With PBE, we obtain for Si8C7Ge (space group Pm, #6) ((001)-plane biaxial strain: -1%) a cell length a of 5.519 Å, a lattice parameter b of 3.121 Å, a c-axis length of 10.63 Å, a theoretical density of 3.459 g cm⁻³, an average nearest-neighbour interatomic distance of 1.919 Å and a shortest Ge–X distance (X in the first shell) of 2.201 Å.
Calculations on Zn3SeTe2 (space group Imm2, #44) with r2SCAN yield an average electron effective mass of 0.12 m₀.
Calculations on berndtite (stannic sulfide) (space group P-3m1, #164) with PBE+D3(BJ) yield an atomic volume of 22.5 Å3/atom.
Calculations on manganous chloride (space group C2/m, #12) ((001)-plane biaxial strain: -1.2%) with LDA yield a total magnetic moment per atom of 0.00 μB/atom.
Calculations on Nb3VO8 (space group Cmmm, #65) (-3% [010] uniaxial strain) with PBEsol (remark: not the ground state) yield an atomic volume of 11.1 Å3/atom.
Calculations on SnHfO3 (space group R-3) (+1.5% biaxial strain in the (0001) plane) with LDA yield a computed E_g of 2.15 eV.
With r2SCAN, we obtain for Ca2TiTaO6 (space group I4/m, #87) (remark: doubtful: it includes the strain energy of another functional's geometry) a formation enthalpy of -3.33 eV/atom.
Calculations on BaSrRu2O6 (space group P4/mmm, #123) (at 3 GPa) with PBEsol yield an atomic volume of 12.1 Å3/atom.
With SevenNet-0 (machine-learned potential), we obtain for MnFeTi4O8 (space group F-43m, #216) (+2% biaxial strain in (001), no Poisson relaxation) a strain-induced change in total energy of 9.387 meV atom⁻¹ and a direction-averaged in-plane stress σ_ip (positive for tension) of 6.361 GPa.
With PBE, we obtain for TaNbAsP (space group Imm2) (+0.8% biaxial strain in the (001) plane) an average DOS within approximately ±0.2 eV of the Fermi level of 0.179 states/eV per atom, a strain-induced change in total energy of 2.130 meV atom⁻¹ and a direction-averaged in-plane stress σ_ip (positive for tension) of 2.684 GPa.
Calculations on InGaN2 (space group P-4m2, #115) (+4.5% uniaxial deformation along [001], cell otherwise fixed) with GFN1-xTB (tight binding) yield a strain-induced change in total energy of 10.66 meV atom⁻¹ and a uniaxial tensile stress (negative in compression) of 5.010 GPa.
Calculations on CsSnClI2 (space group Pmmm, #47) with HSE06 yield a computed E_g of 2.38 eV.
Calculations on an isolated sheet of TiSn2S3Se3 with r2SCAN yield a formation enthalpy of -0.70 eV/atom.
Calculations on InGa2AlSb4 (space group Pmm2) with PET-OMat-S (machine-learned potential) (remark: without LO-TO splitting) yield a highest optical phonon frequency at Γ of 311 cm⁻¹.
Calculations on SnGe3SSe3 (space group Pm, #6) with rev-vdW-DF2 yield a cell length a of 4.426 Å, a lattice parameter b of 3.902 Å, a c-axis length of 11.01 Å, a theoretical density of 5.289 g cm⁻³, an average nearest-neighbour interatomic distance of 2.562 Å and a lattice parameter β (conventional cell) of 90.10 deg.
Calculations on Bi2YScO6 (space group P3m1, #156) with vdW-DF yield a direction-averaged hole mass m_h (harmonic mean) of 0.575 m₀.
When unstrained InP (sphalerite, F-43m) is measured, the band gap is 1.35 eV (at Γ). Calculations on cubic indium monophosphide (space group F-43m, #216) ([110], [001] shear strain component = +3.6%) with GW (G0W0@PBE) yield a computed minimum direct band gap of 1.060 eV.
Calculations on an isolated sheet of MoSTe (in-plane ε_xx = ε_yy = +1%) with PBE (remark: doubtful) yield a conduction band minimum below the vacuum level of 3.51 eV.
Calculations on TiTaCo6 (space group P4/mmm, #123) ((100)-plane biaxial strain: +1.5%) with PBE yield a total magnetic moment per atom of 0.55 μB/atom.
Calculations on Mg5ZnS6 (space group C2/m, #12) (+1% [100] uniaxial strain) with GLLB-SC yield a computed E_g of 3.37 eV.
Calculations on HgGeMgO3 (space group Pmm2, #25) (at 12 GPa) with AM05 (remark: doubtful) yield an average DOS within approximately ±0.4 eV of the Fermi level of 0.053 states/eV per atom.
With PBE, we obtain for InVCSn (space group P3m1) (at 0.5 GPa) a cell length a of 3.478 Å, a c-axis length of 7.585 Å, a theoretical density of 6.195 g cm⁻³ and an average nearest-neighbour interatomic distance of 2.159 Å.
When unstrained NiPS3 (C2/m) is measured, the ordered moment is 1.05 μB (for Ni, by neutron diffraction). With LDA, we obtain for nickel hexathiohypodiphosphate (space group C2/m, #12) ((001)-plane biaxial strain: -1%) a maximum site-projected spin moment of 0.904 Bohr magnetons, a strain-induced change in total energy of 2.282 meV atom⁻¹ and a direction-averaged in-plane stress σ_ip (positive for tension) of -2.188 GPa.
Calculations on an isolated sheet of lead monoselenide (in-plane ε_xx = ε_yy = +2.4%) with HSEsol yield an ionization potential of 5.22 eV.